First-principles data

| Crystal | Symmetry | Case | Theory | Remark | Result | experimental value |
|---|---|---|---|---|---|---|
| Sr₂BO₃Br | No. 150 | - | DFT-HSE06 | - | volume 22.9 Å³ per atom | - |
| UBi | No. 221 | - | rVV10 | - | calculated band gap 0.00 eV | - |
| ZrPt₅Co₂ | No. 139 | ferromagnetic (100) planes stacked antiferromagnetically | DFT-HSE06 | - | density of states within about 0.4 eV of the Fermi level 0.274 states/eV per atom; largest spin moment on one atom 2.525 μB; energy relative to the ferromagnetic start -3.49 meV per Co atom | - |
| HfCoGe | No. 62 | - | DFT-PBEsol | - | volume 14.7 Å³ per atom | - |
| Na₂ThAs₂ | No. 164 | - | DFT-PBEsol | - | volume 25.8 Å³ per atom | - |
| Cu7Si2 | P-3m1 | - | BEEF-vdW | - | calculated band gap 0.00 eV | - |
| SrPbO3 | I4/mcm | - | SevenNet-0 (machine-learned potential) | - | volume 15.4 Å³ per atom | SrPbO3 (Pnma): volume 14.54 Å³/atom (diffraction) |
| Cu2FeSiS4 | Pmn21 | spins parallel | PBEsol+U | - | magnetic moment 0.50 μB per atom | - |
| CdZn₃O₄ | No. 166 | (0001) plane strained biaxially by +2% | DFT-PBEsol | - | onset of strong absorption (10 per μm) 2.437 eV; reflectance at 589 nm 21.09 %; refractive index at 589 nm 2.651; extinction coefficient at 589 nm 0.329; refractive index at 193 nm 2.287; extinction coefficient at 193 nm 0.997 | - |
| In2Al4P5Sb | P3m1 | - | PET-MAD-S 1.6 (machine-learned potential) | without LO-TO splitting | highest zone-center phonon 460 cm⁻¹ | - |
| CsKSnF6 | P312 | - | PBEsol+D3(BJ) | doubtful: it relaxed to a cell whose proportions differ from the given one's by over 8% | electron effective mass 0.76 electron masses | - |
| AgCu4In3 | P3m1 | - | MACE-MPA-0 (machine-learned potential) | - | lowest optical phonon at the zone centre (negative if imaginary) 17.56 cm⁻¹ | - |
| Ir₄NiCu | No. 156 | - | DFT-PBEsol | - | formation energy 0.10 eV per atom | - |
| InBiSe₂ | No. 15 | - | MACE-MPA-0 (machine-learned potential) | - | volume 29.4 Å³ per atom | - |
| CdPb₂Sn₃Te₅Se | No. 8 | in the MgPb₂Sn₃Te₅Se lattice | DFT-r2SCAN | - | calculated band gap 0.44 eV | - |
| NiWO4 | P2/c | - | DFT-PBEsol | - | volume 10.4 Å³ per atom | volume 10.65 Å³/atom (diffraction) |
| Si₂HCl₅ | No. 14 | - | r²SCAN+D3(BJ)-ATM | - | electron effective mass 2.26 electron masses | - |
| MgHfPd₂ | No. 65 | - | PET-MAD-S 1.6 (machine-learned potential) | - | lowest optical phonon at the zone centre (negative if imaginary) 55.66 cm⁻¹ | - |
| ZnGa₃ | No. 123 | +1.5% strain along [110], no Poisson relaxation | AM05 | - | density of states within about 0.2 eV of the Fermi level 0.403 states/eV per atom; mean Fermi velocity 11.72 10⁵ m/s | - |
| CdGe₄Se₅ | No. 139 | - | DFT-r2SCAN | without LO-TO splitting | highest zone-center phonon 172 cm⁻¹ | - |
| MnSb₄ | No. 69 | - | DFT-PBEsol | - | density of states within about 0.4 eV of the Fermi level 0.667 states/eV per atom; largest spin moment on one atom 2.839 μB | - |
| TiNi2Si6 | Immm | - | MACE-MPA-0 (machine-learned potential) | without LO-TO splitting | highest zone-center phonon 331 cm⁻¹ | - |
| In3Al2Sb3As2 | Cm | at 1.5 GPa | PBE0 | - | calculated band gap 1.55 eV | - |
| CH₇P₇O₄ | No. 7 | (100) plane strained biaxially by -1% | r²SCAN+D3(BJ) | - | calculated smallest direct gap 1.722 eV | - |